Compound, Symmetry, Case, Method, Remark, Atomic volume [Å3/atom], observed
Mo1 N4 W2 Zr1, P3m1, [11-20] axis strained uniaxially by +2%, r²SCAN, -, 10.7, -
Al2 C4 Hf3 W3, P3m1, -, optB86b-vdW, -, 13.4, -
NbMo3N4, P-6m2, -, PBEsol, -, 10.0, -
ordered Hf0.6Zr0.4STe, P3m1, (0001) plane strained biaxially by +1%, PBE+D3(BJ), -, 25.5, -
Mg2Zn2S3Se, P3m1, -, PET-OMat-S (machine-learned potential), -, 22.5, -
PdNi6Cu2Sn3, P-3m1, at 6 GPa, r²SCAN, -, 12.8, -
C2 Ge1 Pb1, P-4m2, [110] axis strained uniaxially by +2%, PBE+D3, -, 15.2, -
Al3 As1 Ga3 P5, P3m1, (0001) plane strained biaxially by +0.5%, PET-OMat-S+D3(BJ) (machine-learned potential), -, 20.8, -
B1 In2 Sb3, P-3m1, -, PBEsol, -, 23.3, -
ZnSnN2, P3m1, -, r²SCAN+D3(BJ), -, 13.5, -
Al7 As5 P2, R3m, (0001) plane strained biaxially by -0.5%, PET-MAD-S 1.6 (machine-learned potential), -, 22.1, -
Hf5 N6 Zr1, C2/m, -, PET-OMAD-S (machine-learned potential), -, 11.4, -
Fe1 Mn1 Ni5 Ru1, Pmm2, -, PBEsol, -, 11.0, -
AlSb, Cmcm, -, PBE, -, 24.6, AlSb (F-43m): volume 28.86 Å³/atom (diffraction)
ordered Ga1.5Al0.5BN3, Cm, -, PBEsol, -, 9.3, -
Ni1 O3 Sc1, P4mm, -, SevenNet-l3i5 (machine-learned potential), doubtful: it relaxed to a cell whose proportions differ from the given one's by over 8%, 11.0, -
ordered Sn0.25Si0.75O2, P2/m, (001) plane strained biaxially by -0.8%, PBEsol, -, 8.8, -
Au2 Br3 Rb1, Cmcm, -, PET-OMAD-S (machine-learned potential), -, 30.5, -
O3 Sr1 Ti1, P4mm, -, PBE+U, -, 12.4, O3 Sr1 Ti1 (Pm-3m): volume 11.91 Å³/atom (diffraction)
tetragonal CaTiO3, I4/mcm, -, PBE, -, 11.5, "volume 11.76 Å³/atom (298 K, diffraction)"
Hf1 In1 Zr1, Ima2, -, LDA, -, 21.2, -
In2GaP2As, Imm2, -, PBE+D2, -, 23.9, -
ScGaAl6N8, C2/m, -, SCAN, -, 8.8, -
ZrGe3O8, Cm, -, SevenNet-l3i5 (machine-learned potential), -, 12.3, -